Calculated properties

PBEsol+D3(BJ) gives zinc-blende AlAs in F-43m a mean atomic volume of 22.7 Å³ per atom. Experimentally, it has a volume of 22.67 Å³/atom (diffraction).